Computed values

| Formula | Space group | System | Method | Remark | Cell volume per atom [Å3/atom] | measured |
|---|---|---|---|---|---|---|
| LuZnGa5 | P4/mmm | - | PBEsol | - | 18 | - |
| Cu2ScY | P4/mmm | - | PET-MAD-S 1.6 (machine-learned potential) | - | 19 | - |
| AgCs2Cl7 | I4/mmm | - | PET-MAD-S 1.6+D3(BJ) (machine-learned potential) | - | 31 | - |
| Zn7Hf | Fm-3m | - | LDA | - | 15 | - |
| Ga2In2Mg4SrBa | Amm2 | - | LDA | - | 25 | - |
| BaCu2Si2N | I4/mmm | - | WC | - | 16 | - |
| Zr2Hf2As | P-3m1 | - | SevenNet-l3i5 (machine-learned potential) | - | 23 | - |
| ordered Mg0.25Cd0.75Se | P-43m | - | LAK | - | 29 | - |
| Lu3LaO6 | R3 | - | r2SCAN | - | 14 | - |
| Sc2CO | R-3m | - | r2SCAN+rVV10 | - | 13 | - |
| BiSbSe2Te | P21/m | at 3 GPa | r2SCAN+D3(BJ) | - | 28 | - |
| AlB3N4 | P-4m2 | +1.5% uniaxial strain along [110] | vdW-DF3-opt1 | - | 7 | - |
| Cs4AuHCl2 | P2/m | +1% uniaxial strain along [010] | r2SCAN | - | 43 | - |
| ordered SrS0.25Se0.75 | Pmmm | - | PBEsol | - | 29 | - |
| Ga4In2N3Sb3 | P3m1 | - | PBEsol | - | 21 | - |
| GaCu2BSe4 | I-4 | - | PBEsol | - | 19 | - |
| ZnCu3Y2 | R-3m | - | PBEsol | - | 17 | - |
| cuprite (copper(I) oxide) | - | +0.75% uniaxial strain along [111] | N12 | - | 13 | unstrained Cu2O (Pn-3m): volume = 12.96 Å³/atom (diffraction) |
| Al3MgSr | I-4m2 | - | PBEsol | - | 23 | - |
| FeSr2BaO5 | Immm | - | PBEsol | doubtful | 14 | - |
| Pb2BiNbO6 | P4/mmm | - | r2SCAN+rVV10 | - | 15 | - |
| ThTeF2 | Pmmn | - | r2SCAN | - | 20 | - |
| fluorite calcium fluoride | - | +1% biaxial strain in the (110) plane | r2SCAN+D3(BJ) | - | 13 | unstrained CaF2 (Fm-3m): volume = 13.59 Å³/atom (298 K, diffraction) |
| ScZrRhCu | F-43m | +1.5% biaxial strain in the (001) plane | vdW-DF3-opt2 | - | 17 | - |
| Cd2Sr2SiGe | P4mm | - | MACE-MPA-0 (machine-learned potential) | - | 27 | - |
| ordered In2Se1.5S1.5 | Cm | - | PET-MAD-S 1.6+D3(BJ) (machine-learned potential) | - | 24 | - |
| HOF | P212121 | - | vdW-DF-cx | doubtful: it relaxed to a cell whose proportions differ from the given one's by over 8% | 10 | - |
| cubic rhenium trioxide | - | at 12 GPa | r2SCAN | - | 13 | ReO3 (Pm-3m) at ambient pressure: volume = 13.02 Å³/atom (diffraction) |
| BiTi4Hf4AsSb2 | Amm2 | - | PET-OMAD-S (machine-learned potential) | - | 19 | - |
| GaNi4Ti | C2/m | - | HSE06 | - | 12 | - |
| Zn2Cd2SSe3 | P3m1 | - | LDA | - | 23 | - |
| Al2Cs2N2S | C2/m | - | TM | - | 20 | - |